{"compound": "OsAs4", "space_group": "C2221", "method": "DFT-r2SCAN", "V/N [Å3/atom]": 19}
{"compound": "Mn5Co6Ga", "space_group": "Cmmm", "method": "DFT-r2SCAN", "V/N [Å3/atom]": 11}
{"compound": "Sn3Zr5", "space_group": "P63/mcm", "method": "DFT-r2SCAN", "V/N [Å3/atom]": 23}
{"compound": "Zn9Ni2Sc3", "space_group": "Immm", "method": "DFT-r2SCAN", "V/N [Å3/atom]": 15}
{"compound": "EuB2S4", "space_group": "P21/c", "method": "DFT-r2SCAN", "V/N [Å3/atom]": 19, "experiment": "volume = 18.42 Å³/atom (diffraction)"}
{"compound": "VNiO4", "space_group": "C2/m", "method": "DFT-r2SCAN", "V/N [Å3/atom]": 11}
{"compound": "L12 Zn3Ti", "space_group": "Pm-3m", "method": "DFT-r2SCAN", "V/N [Å3/atom]": 15, "experiment": "volume = 15.20 Å³/atom (diffraction)"}
{"compound": "Hf2ZnSb3", "space_group": "P-4m2", "method": "DFT-r2SCAN", "V/N [Å3/atom]": 22}
{"compound": "NdTl5S4", "space_group": "C2/m", "method": "HSEsol", "V/N [Å3/atom]": 29}
{"compound": "AlCo2Nd2", "space_group": "Immm", "method": "DFT-PBEsol", "V/N [Å3/atom]": 19}
{"compound": "CdAg2SiSe4", "space_group": "I-42m", "method": "r²SCANh", "V/N [Å3/atom]": 26}
{"compound": "NdSb3Te6", "space_group": "R-3m", "method": "HSE06+D3", "V/N [Å3/atom]": 32}